| Crystal | Symmetry | Case | measured | Functional | Result |
|---|---|---|---|---|---|
| zirconium(III) iodide (ZrI<sub>3</sub>) | C2/m, no. 12 | - | - | DFT-HSE06 | calculated band gap E<sub>g</sub> 0.98 eV |
| CaCs<sub>2</sub>O<sub>2</sub> | Ibam, no. 72 | - | - | DFT-r2SCAN | heat of formation -1.86 eV per atom |
| FeO<sub>2</sub>Ta<sub>3</sub> | Cmcm, no. 63 | spin-restricted | - | DFT-PBE | density ρ 14.12 g/cm^3; cohesive energy (E<sub>coh</sub>) 6.85 eV per atom; DOS at the Fermi level 0.60 per eV per atom |
| CsSr2TcO6 | I-4 | - | - | DFT-r2SCAN | heat of formation -2.23 eV per atom |
| Cu<sub>4</sub>InZr | F-43m, no. 216 | - | - | DFT-PBE | heat of formation -0.13 eV per atom |
| K2NaAlP2 | Ibam | - | - | HSEsol | volume 24.6 A^3/atom |
| CdCl<sub>3</sub>In | Pm-3m, no. 221 | - | - | r2SCAN+rVV10 | volume 27.3 A^3/atom |
| B<sub>4</sub>ThV | Cmmm, no. 65 | - | - | DFT-r2SCAN | density ρ 8.19 g/cm^3; energy above the convex hull of competing phases 0 meV per atom; cohesive energy (E<sub>coh</sub>) 6.61 eV per atom; DOS at the Fermi level 0.09 per eV per atom |
| Tilden's reagent (NOCl) | Pnma, no. 62 | - | - | r2SCAN+rVV10 | net spin moment 0.00 μB/atom |
| PbZrF6 | Cmcm | - | - | DFT-PBE | volume 26.1 A^3/atom |
| strontium hexafluoroplumbate(IV) (SrPbF<sub>6</sub>) | R-3, no. 148 | - | - | r2SCAN+rVV10 | bulk elastic modulus 56 GPa |
| C<sub>3</sub>Na<sub>2</sub>O<sub>7</sub> | P-1, no. 2 | - | - | DFT-PBEsol | net spin moment 0.00 μB/atom |
| AuHgTe<sub>2</sub>Tl | Pnma, no. 62 | - | - | r2SCAN+rVV10 | volume 29.4 A^3/atom |
| disilicon dinitride oxide (Si<sub>2</sub>ON<sub>2</sub>) | Pnma, no. 62 | - | Si2ON2 (Cmc21): density = 2.8 g/cm³ (theoretical (fully dense) density) | DFT-r2SCAN | density ρ 2.63 g/cm^3; energy above the convex hull of competing phases 49 meV per atom; cohesive energy (E<sub>coh</sub>) 6.13 eV per atom |
| Bi<sub>2</sub>CsF<sub>7</sub> | Fm-3m, no. 225 | - | - | r2SCAN+rVV10 | calculated band gap E<sub>g</sub> 1.49 eV |
| g-tricarbon tetranitride | P-6m2, no. 187 | - | C3N4 (cubic (c-C3N4), primitive): density = 2.62 g/cm³ (X-ray density, recovered to ambient, X-ray diffraction) | r2SCAN+rVV10 | density ρ 2.52 g/cm^3; energy above the convex hull of competing phases 329 meV per atom; cohesive energy (E<sub>coh</sub>) 5.74 eV per atom |
| Tl4YAgTe4 | P21/m | - | - | r2SCAN+rVV10 | volume 33.2 A^3/atom |
| AgHgSCl | Pbam | - | - | r2SCAN+D3 | heat of formation -0.49 eV per atom |
| strontium metavanadate (SrV<sub>2</sub>O<sub>6</sub>) | Pmn2<sub>1</sub>, no. 31 | - | SrV2O6 (Pnma): volume = 12.49 Å³/atom (diffraction) | r2SCAN+rVV10 | volume 16.0 A^3/atom |
| caesium germanium bromide (CsGeBr<sub>3</sub>) | Pmn2<sub>1</sub>, no. 31 | - | - | r2SCAN+rVV10 | density ρ 3.97 g/cm^3; energy above the convex hull of competing phases 28 meV per atom; cohesive energy (E<sub>coh</sub>) 3.07 eV per atom |
| AsCuMg | Pnma, no. 62 | - | - | DFT-HSE06 | heat of formation -0.47 eV per atom |
| dibarium ferrite (Ba<sub>2</sub>Fe<sub>2</sub>O<sub>5</sub>) | Pmma, no. 51 | - | - | r2SCAN+U | calculated min. direct gap 2.28 eV |
| LiCuGe | I41/amd | - | - | DFT-r2SCAN | density ρ 5.59 g/cm^3; energy above the convex hull of competing phases 34 meV per atom; cohesive energy (E<sub>coh</sub>) 3.32 eV per atom; DOS at the Fermi level 0.26 per eV per atom |
| As<sub>2</sub>Hg<sub>2</sub>O<sub>3</sub> | I2<sub>1</sub>3, no. 199 | - | - | HSE06+D3 | heat of formation -0.71 eV per atom |
| NaLuO2 | R-3m | - | - | DFT-HSE06 | calculated min. direct gap 5.69 eV |
| AuHP | R-3m, no. 166 | - | - | DFT-r2SCAN | volume 24.8 A^3/atom |
| F<sub>6</sub>FeHf | P-1, no. 2 | - | - | r2SCAN+U | density ρ 4.75 g/cm^3; energy above the convex hull of competing phases 15 meV per atom |
| CuIO<sub>6</sub>Sr | P2/m, no. 10 | - | - | DFT-r2SCAN | density ρ 5.01 g/cm^3; energy above the convex hull of competing phases 116 meV per atom; cohesive energy (E<sub>coh</sub>) 3.74 eV per atom |
| UPd2Si2 | I4/mmm | - | ordered moment = 2 μB (ThCr2Si2 type, for U) | DFT-r2SCAN | maximum atomic magnetic moment μ<sub>max</sub> 2.38 μB; spontaneous magnetization 0.00 T; abs((N_↑ − N_↓)/(N_↑ + N_↓)) at E<sub>F</sub> 0.0 %; min(E<sub>non</sub>-FM) − E<sub>FM</sub> -69 meV per magnetic atom |
| Cl<sub>4</sub>CrHK<sub>2</sub> | P4/mmm, no. 123 | - | - | r2SCAN+U | net spin moment 0.00 μB/atom |
| K2TlBi | Fm-3m | - | - | r2SCAN+rVV10 | density ρ 5.76 g/cm^3; energy above the convex hull of competing phases 80 meV per atom; cohesive energy (E<sub>coh</sub>) 2.01 eV per atom |
| demicheleite-(Cl) (BiSCl) | Pnma | gap: HSE06, wavelength: 900, thickness: 500 | - | PBE with spin-orbit coupling, by independent particles and with the shift to HSE06's gap, at long wavelengths | static refractive index (independent-particle approximation with spin-orbit coupling) 2.91; Δn(ω→0) (IPA+SOC) 0.256 |